crystal; space group; system; functional; remark; WF [eV]; measured
(100) ZrSiS surface; No. 129; 3.5 Å thick; DFT-PBE; -; 4.62; -
(100) PdPtGeSi surface; No. 31; 7.2 Å thick; DFT-PBEsol; -; 4.75; -
(001) HfP surface; No. 225; 7.9 Å thick; DFT-PBEsol; -; 3.76; -
(001) NiCoSi2 surface; No. 4; 13.3 Å thick; DFT-PBEsol; -; 4.83; -
(100) γ-P3N5 surface; No. 44; 6.5 Å thick; DFT (LDA); -; 6.78; -
KHg2; -; (110) film, about 9 Å thick, with Zn for the outermost Hg; DFT-r2SCAN; doubtful; 2.84; -
W; -; thin (111)-oriented layer, approximately 7 Å thick, with Ta on the outermost W sites; r2SCAN+rVV10; -; 3.73; -
(001) rock-salt HfN surface; No. 225; 13.5 Å thick; DFT-PBEsol; -; 2.34; HfN (Fm-3m): work function 3.7 eV
Y2ClF; -; two-dimensional structure; DFT-HSE06; doubtful: this k-mesh is coarse for a metal; 3.83; -
(010) FeB-type TiSi surface; -; 5.4 Å thick; DFT-r2SCAN; -; 4.13; -
(0001) In3Ni2 surface; No. 164; 5.3 Å thick; DFT (LDA); -; 4.69; -
(11-20) ordered NiSb0.5As0.5 surface; No. 187; 11.3 Å thick; DFT (LDA); -; 5.00; -
(10-10) hexagonal AlPdY surface; -; 18.6 Å thick; DFT-PBE; -; 3.04; -
(10-10) Cd3SSe2 surface; No. 164; 10.2 Å thick; optB88-vdW; -; 4.60; -
SbP2; No. 11; two-dimensional structure, thickness 1 layer; PBE+D3(BJ); -; 3.98; -
(001) B20 PtAl surface; -; 9.7 Å thick; DFT-PBEsol; -; 4.57; -
(110) Ta5As4 surface; No. 87; 20.8 Å thick; DFT-r2SCAN; -; 4.02; -
GeYSbTe4; -; neutral antimony vacancy (V_Sb) in a sheet, 28-atom simulation cell; DFT-r2SCAN; doubtful; 5.36; -
(0001) CuAu2 surface; No. 164; 13.3 Å thick; DFT-PBEsol; -; 4.99; -
SnZrS2TeSe; -; two-dimensional structure; HSE03; doubtful: the step to a band edge, which was taken from another method's bands, may not hold here; 5.51; -
B2 NiAl; Pm-3m; (110) surface, 8.1 Å film; DFT-PBEsol; -; 4.80; work function 4.8 eV (single crystal, (110) face)
FeNiB; Fmmm; (110) surface, 7.1 Å film; DFT-PBEsol; -; 4.64; -
NbSnS4; P2/m; sheet, 1 layer; DFT (LDA); -; 5.93; -
(010) ordered Zr0.6Ti0.4C surface; No. 12; 6.9 Å thick; DFT-PBE; -; 3.97; -